Computed values

We ran PBEsol+D3(BJ) on LiNbO3-type zinc tin trioxide (R3c) and found that its mean atomic volume is 11.1 Å^3/atom.

When CaSr$_{2}$BaTe$_{4}$ (Cmmm) is calculated with PET-OMat-S (machine-learned potential), the mean atomic volume is 38.2 Å^3/atom.

We ran r2SCAN meta-GGA on MgHg4STe4 (I-4m2) (+0.75% biaxial strain in the (001) plane) and found that its mean atomic volume is 33.2 Å^3/atom.

We ran r2SCAN meta-GGA on NaK$_{2}$SbO$_{4}$ (I$\bar{4}$) and found that its mean atomic volume is 18.1 Å^3/atom.

We ran HSE06 hybrid DFT on GaInMg$_{2}$Sr (Fmm2) and found that its mean atomic volume is 26.3 Å^3/atom.

We ran SCAN+rVV10 on MoV2S6 (R-3) (+2.4% uniaxial strain along [11-20]) and found that its mean atomic volume is 17.6 Å^3/atom.

When hafnium germanate (HfGeO$_{4}$) (Cmmm) is calculated with DFT-LDA, the mean atomic volume is 10.7 Å^3/atom. When HfGeO4 (I41/a) is measured, the volume is 10.34 Å³/atom (diffraction).

When CoKO$_{2}$ (P4/nmm) is calculated with MACE-MPA-0+D3(BJ) (machine-learned potential) (remark: not the ground state), the mean atomic volume is 14.4 Å^3/atom. Experimentally, it has a volume of 14.36 Å³/atom (diffraction).

When tetradymite (Bi$_{2}$Te$_{2}$S) (R$\bar{3}$m) is calculated with DFT-LDA, the mean atomic volume is 30.2 Å^3/atom. When it is measured, the volume is 32.48 Å³/atom (diffraction).

When dialuminum trisulfide (Al$_{2}$S$_{3}$) (Imm2) is calculated with r2SCAN meta-GGA, the mean atomic volume is 21.8 Å^3/atom.

We ran HISS on In$_{3}$Ru (P4$_{2}$/mnm) (+1.6% uniaxial strain along [110]) and found that its mean atomic volume is 22.1 Å^3/atom.

When Co2B (I4/mcm) (-0.8% biaxial strain in the (001) plane) is calculated with r2SCAN meta-GGA, the mean atomic volume is 8.5 Å^3/atom. As measured, unstrained Co2B (I4/mcm) has a volume of 8.85 Å³/atom (diffraction).

When CaSrP (P2/m) is calculated with HSE06+D3(BJ), the mean atomic volume is 36.1 Å^3/atom.

When In$_{4}$Ni (Pm$\bar{3}$m) is calculated with DFT-LDA, the mean atomic volume is 23.3 Å^3/atom.

We ran DFT (PBEsol) on Sn$_{2}$Ca$_{4}$SeS$_{7}$ (Pm) and found that its mean atomic volume is 22.6 Å^3/atom.

We ran OFR2 on Mg2NF (I41/amd) and found that its mean atomic volume is 10.8 Å^3/atom. In the lab, it shows a volume of 11.00 Å³/atom (diffraction).

We ran r2SCAN meta-GGA on AlInZn$_{3}$Se$_{3}$S$_{3}$ (P1) and found that its mean atomic volume is 23.2 Å^3/atom.

When GaPdNb (Fmm2) is calculated with DFT (PBEsol), the mean atomic volume is 15.2 Å^3/atom.

We ran PET-OMat-S (machine-learned potential) on Sc5Te (P4/mmm) and found that its mean atomic volume is 24.1 Å^3/atom.

When CoAu (P4/nmm) is calculated with EAM (force field), the mean atomic volume is 14.0 Å^3/atom.

When BaCaF2Br2 (P4mm) is calculated with DFT (PBEsol), the mean atomic volume is 21.6 Å^3/atom.

We ran HSE06 hybrid DFT on Y$_{4}$AsBi$_{2}$Sb (Cmmm) and found that its mean atomic volume is 29.2 Å^3/atom.

When PdPt$_{6}$Ti (P4/mmm) (+2% biaxial strain in the (001) plane) is calculated with MACE-MPA-0 (machine-learned potential), the mean atomic volume is 15.7 Å^3/atom.

When Si2Se3S (Fmm2) is calculated with DFT (PBEsol), the mean atomic volume is 19.6 Å^3/atom.